Simulation summary

Task: estimate the r2SCAN meta-GGA result for SnSi₅ [P2/c].
Answer: density 3.225 g/cm³, mean distance to the nearest neighbour 2.399 Å, lattice constant a 5.627 Å, lattice constant b 5.628 Å, lattice constant c 8.880 Å and β of the conventional cell 108.4 °

Task: estimate the rVV10 result for Nb₂FeS₆ [Cm] (+1.6% [010] uniaxial strain) (remark: doubtful).
Answer: hole mass (harmonic mean over directions) 1.948 m_e

Task: estimate the HISS result for Sr₃As₂ (strontium arsenide) [P-3m1].
Answer: mean electron effective mass 0.42 electron masses

Q: What does MACE-MPA-0 (machine-learned potential) give for Ga₃AlIn₂Se₆ [P-1] (P-1-type order, 20% pairs of dissimilar atoms) (remark: doubtful: it includes the strain energy of another functional's geometry)?
A: The energy relative to the Cm order is 3.004 meV/atom.

Q: What does HSE06 hybrid DFT give for Cu₃Cr [I4/mmm]?
A: The formation energy is 0.1 eV per atom.

Task: estimate the TM result for Mo4Cr3WMn4Al4 [P-43m].
Answer: net magnetic moment 0.5 μB per atom

Task: estimate the DD-r²SCANH result for In2Si2S5O [Cm].
Answer: theoretical band gap 2.3 eV

Q: What does HSEsol give for Cs2CuMnI5Cl [Fmm2] (spins parallel)?
A: The largest spin moment on one atom is 4.184 μB.

Q: What does r2SCAN meta-GGA give for Hf₂PbSrO₆ [Imm2] ((100) biaxial strain, ε = -1.5%)?
A: The volume is 13 Å³ per atom.

Task: estimate the PBEsol+DMFT result for Ga₂Co₂S₅ [P6₃/mmc] (in the unit cell of Fe₂Ga₂S₅).
Answer: theoretical band gap 0.0 eV

Q: What does r2SCAN meta-GGA give for Ni₇Ge [P-6m2] (under biaxial strain of +3.6% in the (0001) plane, other dimensions fixed) (remark: doubtful)?
A: The energy relative to the unstrained cell is 37.43 meV/atom and the mean in-plane stress, positive in tension is 14.13 GPa.

Task: estimate the PET-OMat-S (machine-learned potential) result for CuTiB [Cmcm].
Answer: volume 11 Å³ per atom

Q: What does SOGGA give for VW3S4Te4 [Pm] (remark: doubtful: it includes the strain energy of another functional's geometry)?
A: The formation energy is -0.5 eV per atom.

Task: estimate the HSE06 hybrid DFT result for Zn₂SbTi₃O₈ [R-3m].
Answer: formation energy -2.1 eV per atom

Q: What does r²SCAN-L give for ZnNi₂AuSc₄ [R-3m] (remark: doubtful: it includes the strain energy of another functional's geometry)?
A: The formation energy is -0.5 eV per atom.

Task: estimate the r2SCAN meta-GGA result for InCuCo₂ [P4/mmm].
Answer: density of states within about 0.2 eV of the Fermi level 0.637 states/eV per atom, spin polarisation near the Fermi level -51.12 % and largest spin moment on one atom 1.797 μB

Task: estimate the SCAN result for IrAl2 [Fm-3m] (+1% uniaxial strain along [111]).
Answer: density of states within about 0.2 eV of the Fermi level 0.394 states/eV per atom, mean Fermi velocity 8.893 10⁵ m/s, energy relative to the unstrained cell 0.857 meV/atom and uniaxial stress, positive in tension 1.646 GPa

Task: estimate the rev-vdW-DF2 result for WHf₂S₂Se₄ [Cm].
Answer: mean distance from the W site to its 6 nearest neighbours 2.525 Å

Task: estimate the HSE06 hybrid DFT result for ZrPo [P6₃/mmc].
Answer: lowest optical phonon at the zone centre (negative if imaginary) 95.39 cm⁻¹

Task: estimate the N12 result for Ag₂RuFeO₈ [I-4].
Answer: theoretical band gap 0.0 eV

Q: What does SevenNet-0 (machine-learned potential) give for Pb2CdS3 [I4/mmm]?
A: The shear modulus (Hill average) is 18.23 GPa, the Young's modulus (Hill average) is 47.60 GPa, the elastic constant C11 is 72.07 GPa, the elastic constant C12 is 38.10 GPa, the elastic constant C13 is 15.64 GPa and the elastic constant C33 is 85.36 GPa.

Q: What does MACE-MPA-0+D3(BJ) (machine-learned potential) give for Zn₃BeSeTe₃ [Amm2]?
A: The volume is 25 Å³ per atom.

Q: What does DFT (PBEsol) give for Pd₅V [Cmmm]?
A: The volume is 14 Å³ per atom.

Q: What does r2SCAN meta-GGA give for Ti4Pd3Pt [Fmm2]?
A: The formation energy is -0.7 eV per atom.

Task: estimate the DFT (PBEsol) result for SnNiAg [F-43m].
Answer: bulk modulus 112 GPa

Q: What does r²SCAN+SOC give for Mn₄WNb [P-3m1] ((0001) biaxial strain, ε = +2%)?
A: The energy relative to the unstrained cell is 14.08 meV/atom and the mean in-plane stress, positive in tension is 9.018 GPa.

Task: estimate the DFT (PBEsol) result for Bi₂Sr₅OTe [P4/mmm] (pressurized to 3 GPa).
Answer: mean electron effective mass 0.16 electron masses

Q: What does MACE-MPA-0 (machine-learned potential) give for InPbIO6 [P312]?
A: The bulk modulus is 72 GPa.

Task: estimate the r2SCAN meta-GGA result for ordered Al₀.₂₅In₀.₂₅Ga₀.₅P₀.₂₅Sb₀.₇₅ [P1] (P1-type order, 50% pairs of dissimilar atoms).
Answer: volume 28 Å³ per atom

Experiment gives CdTe (P63mc) a band gap of 1.47 eV (film, UV-Vis absorption).
Task: estimate the GLLB-SC result for wurtzite cadmium telluride [P6₃mc].
Answer: theoretical band gap 1.4 eV

Q: What does MACE-MPA-0 (machine-learned potential) give for FeTlNa₂O₄ [P2/m]?
A: The shear modulus (Hill average) is 45.77 GPa, the Young's modulus (Hill average) is 117.5 GPa, the Poisson's ratio (Hill average) is 0.284, the longitudinal speed of sound in a polycrystal is 4.992 km/s, the transverse speed of sound in a polycrystal is 2.742 km/s and the elastic Debye temperature is 390.8 K.

Task: estimate the HSE12 result for Mn2Fe3Co2 [Cm].
Answer: theoretical band gap 0.0 eV